SrPdCu (Imma, orthorhombic)
functional: r2SCAN
average volume per atom: 19.4 Å3/atom

Sr3WO6 (tristrontium tungstate) (Fm-3m, cubic)
functional: r2SCAN
average volume per atom: 15.3 Å3/atom

TiPd2Al3 (P4/mmm, tetragonal)
functional: r2SCAN
average volume per atom: 14.8 Å3/atom

Sm3GaO6 (Cmc21, orthorhombic)
functional: HSE06
average volume per atom: 14.2 Å3/atom
observed: volume = 14.28 Å³/atom (diffraction)

PbAl2Te4 (P4/nbm)
functional: r²SCAN+rVV10
average volume per atom: 32.0 Å3/atom

Ba2AgInO4 (P4/mbm)
functional: r2SCAN
average volume per atom: 18.6 Å3/atom

TiV2 (I4/mmm, tetragonal)
functional: r2SCAN
average volume per atom: 15.4 Å3/atom

SrGa2 (P6/mmm)
functional: r2SCAN
average volume per atom: 25.7 Å3/atom

YZrGa3 (Immm, orthorhombic)
functional: r2SCAN
average volume per atom: 20.0 Å3/atom

Cu2MgSiSeS3 (Pmn21, orthorhombic)
functional: HSE06
average volume per atom: 19.8 Å3/atom

Ti(SeO3)2 (P21/c, monoclinic)
functional: r2SCAN
average volume per atom: 14.1 Å3/atom
observed: volume = 13.75 Å³/atom (diffraction)

AgHg2BSe4 (Pmn21, orthorhombic)
functional: r²SCANh
average volume per atom: 23.9 Å3/atom